GaLiSe2 (No. 33) by HSE06 => calculated Eg (direct) 3.26 eV [experiment: band gap 3.34 eV (single crystal, 298 K)]
Fe2ScSi2 (No. 139) by r2SCAN => volume 14.4 A^3/atom [experiment: Fe2ScSi2 (Pbcm): volume 13.44 Å³/atom (diffraction)]
CuCN2 (Cmcm) by r2SCAN+rVV10 => volume 10.6 A^3/atom [experiment: volume 10.86 Å³/atom (diffraction)]
CoCrLu2O6 (No. 14) by r2SCAN+U => magnetic moment per atom 0.30 μB per atom
AsGePa2Te2 (No. 131) by PBEsol => formation energy from the elements -0.86 eV per atom
AgPSr (No. 194) by PBE => magnetic moment per atom 0.00 μB per atom
AlLiS2 (No. 26) by HSE06 => calculated bandgap 4.40 eV
AlMg2NaTe4 (No. 82) by HSEsol => magnetic moment per atom 0.00 μB per atom
Be3N2 (No. 194) by r2SCAN+rVV10 => magnetic moment per atom 0.00 μB per atom
NiO3Pb (No. 62) by PBE+U => formation energy from the elements -1.15 eV per atom
CaCuP (No. 194) by r2SCAN+rVV10 => magnetic moment per atom 0.00 μB per atom
CsVTeO6 (Imma) by r2SCAN+U => volume 14.0 A^3/atom